* Ti2CSi (Pmn21): MS1 average volume per atom 12.4 A^3/atom
* α-tin monosulfide (Pnma, no. 62), biaxially strained by +2.4% in the (010) plane: vdW-DF-cx (remark: doubtful: it relaxed to a cell whose proportions differ from the given one's by over 8%) average volume per atom 24.3 A^3/atom [observed: unstrained SnS (Pnma): volume = 24.31 Å³/atom (diffraction)]
* rhombohedral Sb2Te3 (R-3m): optB88-vdW average volume per atom 33.5 A^3/atom [observed: volume = 31.97 Å³/atom (302 K, diffraction)]
* CsKAg2ZrS4 (P2): PBEsol average volume per atom 26.9 A^3/atom
* AgSb3S6 (C2/m, no. 12): LDA average volume per atom 21.4 A^3/atom
* CsKTiF6 (P312, no. 149): MS-PBEl average volume per atom 23.6 A^3/atom
* LaScPS (R3m, no. 160): PET-OMAD-S (machine-learned potential) average volume per atom 21.5 A^3/atom
* Pb3MgSe2Te2 (R3m): HSE06 average volume per atom 29.7 A^3/atom
* K3Sb (P63/mmc): r2SCAN average volume per atom 43.0 A^3/atom [observed: volume = 42.02 Å³/atom (diffraction)]
* InAl3O6 (Cm): HSE06 average volume per atom 10.5 A^3/atom
* LuSeF (P4/nmm, no. 129): PBEsol average volume per atom 16.4 A^3/atom
* SrSi4O9 (P-6c2, no. 188): PBEsol average volume per atom 11.9 A^3/atom
* AgCaAsS4 (I-4, no. 82): PBEsol average volume per atom 24.2 A^3/atom
* CaAg4P2 (Cmmm, no. 65), at a pressure of 10 GPa: MACE-MPA-0 (machine-learned potential) average volume per atom 17.0 A^3/atom
* ZnO (F-43m): r2SCAN average volume per atom 11.9 A^3/atom [observed: ZnO (P63mc): volume = 11.90 Å³/atom (293 K, diffraction)]
* antiperovskite Cr3PtN: r2SCAN average volume per atom 11.0 A^3/atom